When InGa2Al3P6 (space group Cm, no. 8) is calculated with PBE+D4, the hole mass (harmonic mean over directions) is 0.351 m_e. When the (001) surface of rock-salt PbTe (space group Fm-3m) (9.7 Å film) is calculated with PBEsol, the ionization potential is 4.5 eV. As measured, PbTe (Fm-3m) has an ionisation energy of 5 eV (sum of gap and electron affinity). We ran PBEsol on CsKCd2Cl6 (space group Fm-3m) (remark: doubtful) and found that its hole mass (harmonic mean over directions) is 0.547 m_e. When an As dopant on a Si site (As_{Si}) (6-fold site) in IrNi3Ge2Si2 (space group Pm, no. 6) (12.5% As-doped) is calculated with PBE, the density of states within about 0.4 eV of the Fermi level is 0.309 states/eV per atom. We ran PBE on WZ indium arsenide and found that its calculated gap between filled and empty levels is 0.000 eV. When OsSbS (space group P21/c) is calculated with HSE06, the calculated smallest direct gap is 2.135 eV. Experiment gives OsSbS (P21/c) a band gap of 1.2 eV (thermal gap, from data above 700 K, resistivity vs temperature). When a neutral Se-on-S antisite defect (Se_{S}) (site 1 of 6) in TiSnS3Se (space group P3m1, no. 156) (36-atom supercell, referenced to the pure elements) is calculated with PET-OMat-S+D3(BJ) (machine-learned potential), the formation energy is 0.4 eV. When CsSrCl3 (cesium strontium chloride) (space group P1, no. 1) is calculated with PBE, the lattice constant a is 5.713 Å, the lattice constant b is 5.713 Å, the lattice constant c is 5.713 Å, the density is 2.911 g/cm³, the mean distance to the nearest neighbour is 3.073 Å and the mean distance from Cl to its 2 nearest neighbours is 2.857 Å. When a Bi dopant on a Sn site (Bi_{Sn}) in Sc2ZnSnO6 (space group R3, no. 146) (1 of 4 replaced) is calculated with PBEsol, the net spin moment of the cell is 1 μB and the largest spin moment on one atom is 0.157 μB. When Sr4Li4AlSn3 (space group P3m1, no. 156) is calculated with PBEsol, the density is 3.844 g/cm³, the mean distance to the nearest neighbour is 3.080 Å, the lattice constant a is 5.051 Å, the lattice constant c is 14.89 Å, the mean distance from Sn to its 3 nearest neighbours is 2.924 Å and the mean distance from Al to its 3 nearest neighbours is 2.932 Å. When the (11-20) surface of CdSe (cadmium selenide) (space group P63/mmc, no. 194) (10.2-Å-thick slab) is calculated with PBEsol, the surface energy is 0.4 J/m2. We ran HSE06@PBE on the (11-20) surface of ordered Mg0.5Zn0.5O (space group P-6m2, no. 187) (3.5-Å-thick slab) and found that its ionization potential is 6.3 eV. We ran PBE on a Zn dopant on an Ag site (Zn_{Ag}) in AgCuS (silver copper sulfide) (space group Pnma, no. 62) (1 of 8 replaced) and found that its lattice constant a is 8.647 Å, its lattice constant b is 3.988 Å, its lattice constant c is 6.637 Å, its mean distance from the doped site to its 2 nearest neighbours is 2.448 Å and its change in volume per atom is 2.568 %. We ran LDA on a Ti dopant on a Sb site (Ti_{Sb}) (site 2 of 2) in GeBi2Sb2Se7 (space group P3m1, no. 156) (1 of 6 replaced) (remark: doubtful: the moment doesn't fit the electron count, so bands are partly filled on this k-mesh) and found that its calculated widest gap near the Fermi level is 0.444 eV and its calculated gap between filled and empty levels is 0.000 eV. We ran PBEsol on the (110) surface of anatase titanium dioxide (6.7-Å-thick slab) and found that its surface energy is 1.4 J/m2. As measured, TiO2 (anatase, I41/amd) has a mean surface energy of 0.7 J/m². When the (010) surface of iridarsenite (iridium diarsenide) (9.1-Å-thick slab) is calculated with PBE (remark: doubtful: it includes the strain energy of another functional's geometry), the surface energy is 1.4 J/m2. When zinc-blende mercury telluride is calculated with AM05, the bulk modulus is 39 GPa. In the lab, it shows a bulk modulus of 42.3 GPa. When a neutral Si self-interstitial (Si_{i}) in Si (silicon) (54-atom supercell, referenced to the pure elements) is calculated with revPBE (remark: doubtful: it includes the strain energy of another functional's geometry), the formation energy is 3.7 eV. We ran LDA on HfSiO4 (space group Cmmm) and found that its calculated smallest direct gap is 1.535 eV. We ran PBEsol on the (100) surface of Ga3AsP2 (space group Cmc21, no. 36) (5.8-Å-thick slab) and found that its electron affinity is 4.6 eV. When a neutral Hf-on-Ge antisite (site 1 of 2) in HfZrGe2O8 (space group C2) (24-atom cell, from the pure elements) is calculated with PBEsol (remark: doubtful: it relaxed to a cell whose proportions differ from the given one's by over 8%), the formation energy is -5.0 eV. When ScTaRuFe (space group P4mm, no. 99) is calculated with PBEsol (remark: without LO-TO splitting), the highest zone-center phonon is 299 cm-1. When a neutral Hf-on-Ti antisite defect (Hf_{Ti}) in ordered Hf0.5Ti0.5C (space group R-3m, no. 166) (28-atom host supercell) is calculated with r²SCAN, the mean outward shift of the defect site's first shell of neighbours is 0.041 Å and the largest shift of a host atom is 0.041 Å. We ran r2SCAN+SOC on the (100) surface of ZrTiSi2 (space group Pmn21) (5.5 Å film) and found that its density of states within about 0.2 eV of the Fermi level is 0.462 states/eV per atom. We ran PBEsol on Zr2VN3 (space group P-3m1, no. 164) (remark: doubtful) and found that its volume is 11 Å³/atom. When the (110) surface of ZnTe (zinc telluride) (8.7-Å-thick slab) is calculated with PBEsol, the electron affinity is 3.5 eV. In the lab, ZnTe (F-43m) shows an electron affinity of 3.5 eV (approximate value). When InGaS3 (space group R32) is calculated with HSE06@PBE (remark: doubtful: the k-points may have missed a band edge, or a crossing of bands), the calculated widest gap near the Fermi level is 1.115 eV and the calculated gap between filled and empty levels is 1.115 eV. As measured, InGaS3 (P61) has a band gap of 2.73 eV (imaging spectroscopic ellipsometry). We ran HSE06 on thortveitite (scandium disilicate) (space group C2/m, no. 12) and found that its calculated widest gap near the Fermi level is 6.453 eV and its calculated gap between filled and empty levels is 6.453 eV. When InGaTe2 (space group R-3m) is calculated with r²SCAN, the density of states within about 0.4 eV of the Fermi level is 0.411 states/eV per atom. When a neutral Al-on-Ru antisite defect (Al_{Ru}) in B2 ruthenium aluminide (Ru-rich environment, 32 atoms per supercell) is calculated with PBEsol, the formation energy is 1.4 eV. We ran PBE on the (11-20) surface of PtSb2 (space group P-3m1) (9.8 Å film) (remark: doubtful: it includes the strain energy of another functional's geometry) and found that its surface energy is 0.8 J/m2. We ran PBE on the (010) surface of FeB-type hafnium monosilicide (7.6-Å-thick slab) and found that its mean distance to the nearest neighbour is 2.545 Å, its distance between the film's outermost nuclei is 5.835 Å and its shortest distance between two atoms is 2.414 Å.